DFT results

We ran PET-OMat-S (machine-learned potential) on PdAgZnAl in F4̄3m (cell parameters taken from PdAgZnIn) and found that its Hill-averaged shear modulus G_H is 17.69 GPa, its Hill-averaged Young's modulus is 48.34 GPa, its elastic stiffness coefficient c11 is 69.79 GPa, its elastic stiffness coefficient c12 is 55.71 GPa, its elastic stiffness coefficient c44 is 32.18 GPa and its ν_H is 0.367.

We ran r²SCAN+D3(BJ) on C₂₂H₁₈O₂ in P1̄ (under 0.5 GPa pressure) and found that its lowest zone-centre optic mode frequency (negative when imaginary) is 43.57 cm^-1.

When Mg₂Cd₂ZnS₅ in P1 (P1 ordered phase, 60% dissimilar pairs) is calculated with DFT-HSE06, the calculated density is 3.582 g/cc, the mean nearest-neighbor separation is 2.426 Å, the length of lattice vector a is 6.977 Å, the lattice constant b is 8.078 Å and the length of lattice vector c is 8.997 Å.

We ran HSE06+D3(BJ) on TaTiVZrS₈ in P2/m and found that its largest single-site spin moment (m_max) is 1.824 μ_B.

We ran MACE-MPA-0 (machine-learned potential) on HfScAl in P6₃/mmc and found that its lowest zone-centre optic mode frequency (negative when imaginary) is 70.56 cm^-1.

We ran DFT (LDA) on NiAs-type titanium monotelluride in P6₃/mmc and found that its mean atomic volume is 20 Å^3/atom. When it is measured, the volume is 20.34 Å³/atom (diffraction).

We ran SOGGA on stannite Cu₂HgSnTe₄ and found that its enthalpy of formation is -0.1 eV/atom.

When Sc₄RhCo₂Ag in R3̄m is calculated with DFT-HSE06 (remark: doubtful: a missing or small moment may come from starting with too little spin, or none), the mean atomic volume is 17 Å^3/atom.

We ran DFT-r2SCAN on Zr2N2O in C2/m (+1% biaxial strain in the (100) plane) and found that its length of lattice vector a is 13.53 Å, its lattice constant b is 3.331 Å, its length of lattice vector c is 8.320 Å, its calculated density is 6.118 g/cc, its mean nearest-neighbor separation is 2.147 Å and its shortest O–neighbor distance in the first coordination shell is 2.210 Å.

When HfPt₂NiGe₂ in P4̄m2 is calculated with DFT-r2SCAN, the average DOS within approximately ±0.2 eV of the Fermi level is 0.519 states/eV per atom.

When Ti3Ir2NiGa2Al in Amm2 is calculated with DFT-PBEsol, the mean atomic volume is 14 Å^3/atom.

When ordered HfS₁.₅Te₀.₅ in C2/m (under uniaxial strain of -1% in the [010] direction) is calculated with r²SCAN+D3(BJ), the d_max from Hf to its first coordination shell is 2.545 Å and the mean lateral strain ε_lat is 0.203 %.

We ran MACE-MPA-0 (machine-learned potential) on MgNbCo₄Ga₂ in P4/mmm and found that its lowest zone-centre optic mode frequency (negative when imaginary) is 124.0 cm^-1.

We ran r²SCANh on Mg₂Pb₂SbPAs₂ in P1 and found that its calculated bandgap energy is 0.6 eV.

When In₃Te₄ in R3̄m (under uniaxial strain of +1.6% in the [11̄00] direction) is calculated with r²SCAN+D3(BJ), the mean lateral strain ε_lat is -0.479 %.

When SrCdGeSe₄ in Ama2 is calculated with DFT (LDA) (remark: doubtful: it includes the strain energy of another functional's geometry), the enthalpy of formation is -0.9 eV/atom.

When CsCl-type iron monosilicide ((111) biaxial strain, ε = +0.5%) is calculated with DFT-HSE06, the calculated bandgap energy is 0.0 eV. In the lab, unstrained FeSi (cubic B20, P213) shows a band gap of 0.07 eV (single crystal, 10 K, infrared reflectivity with Kramers-Kronig analysis).

We ran rev-vdW-DF2 on MoSeTe in Cm (-0.5% biaxial strain in the (100) plane) (remark: doubtful) and found that its electron band mass is 0.53 m0.

We ran PET-OMat-S (machine-learned potential) on CaAlSbS in R3m (remark: without LO-TO splitting) and found that its maximum zone-center phonon frequency (no LO-TO splitting) is 368 cm^-1.

We ran DFT-r2SCAN on Pb2Ge3Se5 in R-3m (remark: doubtful: the gap is so narrow that the bands may be inverted) and found that its directional harmonic mean hole mass ⟨1/m_h*⟩⁻¹ is 0.070 m0.

We ran SevenNet-0 (machine-learned potential) on NaEuAg2Cu2Ge4 in C222 and found that its mean atomic volume is 20 Å^3/atom.

When PdAgF4 in C2/m is calculated with DFT-HSE06, the θ_D from elastic constants is 221.5 K.

We ran MS-PBEl on full-Heusler MnCo₂Ge ((001) biaxial strain, ε = +1.5%) and found that its average DOS within approximately ±0.2 eV of the Fermi level is 0.340 states/eV per atom, its ⟨v_F⟩ is 4.802 10⁵ m/s, its DOS spin polarization near E_F is 95.87 %, its largest single-site spin moment (m_max) is 3.148 μ_B, its strain energy is 4.086 meV per atom and its mean in-plane stress (negative in compression) is 3.981 GPa. Measurements on unstrained MnCo2Ge (Fm-3m) find an ordered moment of 3.61 μB (for Mn, spin moment, neutron scattering).

When CdZnS2 in P4/mmm (on the lattice of CdZnSe2) is calculated with N12, the calculated bandgap energy is 0.0 eV.